We ran hybrid DFT (HSE06) on tetragonal Tl₂CdGeTe₄ (I4̄2m, No. 121) and found that its volume is 32.9 Å^3/atom. Measurements on Tl2CdGeTe4 (I-42m) find a volume of 31.08 Å³/atom (175 K, diffraction).

When monoclinic Tl₂MnO₄ (C2/m, No. 12) (double counting: following, kelvin: 600) is calculated with PBEsol+DMFT at 600 K with no U on the anions, the share of the density of states projected onto magnetic ions at the poorer gap edge in dynamical mean-field theory (0 if there is no gap or a wide band sets it) is 0.0 %.

When tetragonal Tl₂CdTe₄ (I4̄, No. 82) is calculated with r²SCAN+rVV10, the E_f is -0.23 eV atom⁻¹.

When tetragonal NaNiMoF₆ (P4₂nm, No. 102) is calculated with r²SCAN+U, the density ρ is 4.21 g/cm3 and the formation energy with respect to competing phases is 3 meV atom⁻¹.

When Hf7Os4Ir5Sn4 (R3m) is calculated with DFT (PBE), the density ρ is 15.36 g/cm3, the formation energy with respect to competing phases is 49 meV atom⁻¹, the E_coh per atom is 7.00 eV atom⁻¹ and the density of states at the Fermi energy is 0.44 per eV per atom.

When tetragonal CaSiP₂ (I4̄2d, No. 122) is calculated with r²SCAN+rVV10, the total magnetic moment per atom is 0.00 μB per atom.

We ran DFT (r2SCAN) on tetragonal LuCuOTe (P4/nmm, No. 129) and found that its r2SCAN electronic dielectric constant is 8.28.

We ran DFT (r2SCAN) on Ti2TaCo6Ge3 (Immm) and found that its maximum local moment m_max is 1.28 Bohr magnetons, its magnetization is 0.54 T, its spin polarization ratio at the Fermi energy (absolute value) is 100 % and its E(lowest non-FM order) − E(FM) is 141 meV per magnetic atom.

We ran r²SCAN+U on trigonal Mn₃VF₈ (P3̄1m, No. 162) and found that its total magnetic moment per atom is 0.72 μB per atom.

When rhombohedral LiGeN (R3̄m, No. 166) is calculated with r²SCAN+rVV10, the total magnetic moment per atom is 0.00 μB per atom.

When orthorhombic Cs₂NiSb₂ (Imma, No. 74) is calculated with DFT (r2SCAN), the total magnetic moment per atom is 0.00 μB per atom.

We ran r²SCAN+rVV10 on tetragonal MnCuP (P4/nmm, No. 129) and found that its density ρ is 6.32 g/cm3, its formation energy with respect to competing phases is 10 meV atom⁻¹, its E_coh per atom is 4.10 eV atom⁻¹ and its density of states at the Fermi energy is 0.12 per eV per atom.

When triclinic Mn₅PdGa₃ (P1̄, No. 2) is calculated with DFT (r2SCAN), the E_f is -0.26 eV atom⁻¹.

We ran DFT (PBE) on Cs4SrMnTe4 (I222) and found that its maximum local moment m_max is 4.26 Bohr magnetons, its magnetization is 0.00 T and its E(lowest non-FM order) − E(FM) is -2 meV per magnetic atom.

When tetragonal LiCoS₂ (I4̄2d, No. 122) is calculated with DFT (r2SCAN), the volume is 18.7 Å^3/atom.

We ran TASK on orthorhombic Li₃AgO₂ (Ibam, No. 72) and found that its calculated band gap is 2.62 eV.

When hexagonal HoPtSn (P6̄2m, No. 189) is calculated with DFT (PBE), the volume is 21.8 Å^3/atom. Measurements on it find a volume of 21.00 Å³/atom (diffraction).

When As8S14 (P-1) is calculated with r²SCAN+D4, the density ρ is 2.93 g/cm3 and the formation energy with respect to competing phases is 113 meV atom⁻¹.

We ran DFT (PBE) on tetragonal ThPaSb (P4/nmm, No. 129) and found that its E_f is -0.49 eV atom⁻¹.

We ran rev-vdW-DF2 on tetragonal Zr₂CuH₂ (I4/mmm, No. 139) and found that its total magnetic moment per atom is 0.00 μB per atom.

When hexagonal ScNiAs (P6₃/mmc, No. 194) is calculated with DFT (r2SCAN), the total magnetic moment per atom is 0.00 μB per atom.

When monoclinic LiMnO₂ (Cm, No. 8) (element: Mn) is calculated with PBEsol+U+V, the mean linear-response U is 6.46 eV, the average intersite interaction V with the ligands from linear-response theory is 1.04 eV and the d-orbital contribution to the valence band maximum from PBEsol+U+V is 24 %.

We ran DFT (r2SCAN) on hexagonal YbNi₂H₆ (P6/mmm, No. 191) and found that its total magnetic moment per atom is 0.00 μB per atom.

We ran DFT (r2SCAN) on cubic MnBe (Pm3̄m, No. 221) and found that its E_f is -0.14 eV atom⁻¹.